Simulation summary

1. rock-salt LiBr in Fm-3m, at 20 GPa: DFT-LDA computed VBM–CBM gap 5.49 eV; vs measured: LiBr (rock salt, Fm-3m) at ambient pressure: band gap 7.6 eV (mostly low-temperature values)
2. Fe3Ga3N4Cl4 in Imm2, +2.4% biaxial strain in the (001) plane: DFT (PBEsol) lattice constant a 6.549 angstrom, unit-cell edge length b 6.634 angstrom, unit cell dimension c 9.457 angstrom, density 4.644 g/cm^3, nearest-neighbor distance averaged over all atoms 2.048 angstrom, shortest N–neighbor distance in the first coordination shell 1.908 angstrom
3. Heusler MnRh$_2$Si: DFT (PBEsol) ΔE$_f$ -0.58 eV atom⁻¹
4. rhombohedral InAuSTe in #160: PET-OMAD-S (machine-learned potential) softest optical mode frequency at q = 0 (negative if unstable) 17.01 cm⁻¹
5. rhombohedral CdMnC$_2$O$_6$ in #148, on the lattice of MnFeC2O6: HSE03 computed VBM–CBM gap 3.73 eV
6. rhombohedral GaInO$_3$ in #155, -1.5% biaxial strain in the (0001) plane: PET-OMat-S (machine-learned potential) mean atomic volume 11.5 Å3/atom; vs measured: unstrained GaInO3 (P63/mmc): volume 11.42 Å³/atom (diffraction)
7. orthorhombic Hg$_3$Zn$_2$SeTe$_4$ in #44: Stillinger-Weber (force field) mean atomic volume 30.4 Å3/atom
8. tetragonal Al$_3$W in #139: DFT (PBE) density of electronic states g(E) within roughly 0.2 eV on either side of the Fermi level 0.677 states/eV per atom, average Fermi velocity 3.845 10⁵ m/s
9. trigonal GaAl$_2$P$_2$As in #156, +1.5% biaxial strain in the (10-10) plane: DFT (PBE) mean atomic volume 22.2 Å3/atom
10. monoclinic Cu$_7$InO$_4$ in #12, +0.75% biaxial strain in the (001) plane: DFT (PBEsol) mean atomic volume 13.9 Å3/atom
11. AuSn2 in I4/mmm, -2.4% biaxial strain in the (001) plane: revPBE (remark: doubtful: the k-mesh, or the interpolation on it, may be too coarse) density of electronic states g(E) within roughly 0.2 eV on either side of the Fermi level 0.345 states/eV per atom, average Fermi velocity 9.684 10⁵ m/s
12. Tl2Sn2H5Br in P4/mmm, at 1 GPa: r²SCAN+rVV10 mean atomic volume 19.1 Å3/atom